DFT results

Calculations on 1T-tantalum diselenide with r2SCAN+D3(BJ) yield a volume of 22.0 Å³/atom. In the lab, TaSe2 (P63/mmc) shows a volume of 21.75 Å³/atom (diffraction).